First-principles data

compound, space group, case, theory, remark, calculated bandgap [eV], lab value
Pt7Ga2Sn, I4/mmm, -, hybrid DFT (HSE06), -, 0.00, -
TiAl3-type VPt3, -, -, vdW-DF-cx, -, 0.00, -
FeRh3Al2, P4/mmm, "(1 0 1) surface plane, 11.2 Å film", hybrid DFT (HSE06), -, 0.00, -
CdZn3S3Te, Cm, -, hybrid DFT (HSE06), -, 1.20, -
Al3BNP3, Cm, "(0 1 0) surface plane, 3.5 Å film", HSE12, -, 3.31, -
W4MnCr7Ge2Si2, Fmm2, -, HSEsol, -, 0.00, -
Cs2Rb4Au6SbAs3, Pm, -, DFT (r2SCAN), -, 1.35, -
ZnCd7S2Se4Te2, Imm2, -, hybrid DFT (HSE06), -, 0.96, -
Mg3Pt2PdGa3, P-62m, "(10-10) surface plane, 18.1 Å film", HSEsol, -, 0.00, -
TiCoAl2, R-3m, "(11-20) surface plane, 4.1 Å film", hybrid DFT (HSE06), -, 0.00, -
Pb2SnS3, Pmmn, "(0 1 0) surface plane, 18.6 Å film", hybrid DFT (HSE06), -, 1.62, -
Nb3Ru, -, "(010)-oriented film, about 9 Å thick ({110} on the underlying cubic axes), with Ta for the outermost Nb", hybrid DFT (HSE06), -, 0.00, -
MoCr, Cmmm, -, hybrid DFT (HSE06), -, 0.00, -
Sc2TeSe, P63/mmc, -, DFT-PBEsol, -, 0.00, -
Cs2PbF2Cl2, I4/mmm, "(1 0 0) surface plane, 12.2 Å film", DFT (r2SCAN), -, 3.88, -
CaLa2Zn, Immm, "(001) surface, 12.3 Å film", HSE03, -, 0.00, -
CaNiSi2, P63/mmc, "(11-20) surface plane, 9.6 Å film", HISS, -, 0.00, -
hcp cobalt, P63/mmc, "(0001) surface plane, 13.9 Å film", hybrid DFT (HSE06), -, 0.00, "bulk Co (P63/mmc): band gap 0 eV (a metal, no gap)"
Sc4RuZn, P4/mmm, "(1 1 0) surface plane, 9.1 Å film", DFT-PBEsol, -, 0.00, -
Ba2CaS3, Immm, -, sX-LDA, -, 2.66, -
La3Cr2N6, I4/mmm, "(1 0 1) surface plane, 3.7 Å film", hybrid DFT (HSE06), -, 0.00, -
Nb3Ge, Cmcm, -, DFT-PBEsol, -, 0.00, "Nb3Ge (phase not stated): band gap 0 eV (a metal, no gap)"
germanium nitride, -, "(0001)-oriented film, about 8 Å thick, with P for the outermost N", DFT-PBEsol, -, 1.00, -
Cs3Rb2AuBi2, R-3m, "(10-10) surface, 5.5 Å film", HISS, doubtful: the gap is so narrow that the bands may be crossed or inverted, 0.05, -
KAsF4, C2, -, PBEsol+D3(BJ), -, 4.60, -
TaWMo3S10, Cm, "nanosheet, 2 layers", HSE06+D3(BJ), -, 0.00, -
HgZn4S2Se3, Cm, -, hybrid DFT (HSE06), -, 1.85, -
MnP-type vanadium monosulfide, -, "(0 1 0) surface plane, 9.5 Å film", hybrid DFT (HSE06), -, 0.00, -
TiTe, P4/nmm, -, HLE17, -, 0.00, -
Y8RuCu2, C2/m, "(1 1 0) surface plane, 9.6 Å film", HISS, -, 0.00, -
NiAu5, -, "(100)-oriented film, about 13 Å thick ({100} on the underlying tetragonal axes), with Zn for the outermost Au", hybrid DFT (HSE06), -, 0.00, -
NaAgAl2Se4, I-4, -, hybrid DFT (HSE06), -, 2.83, -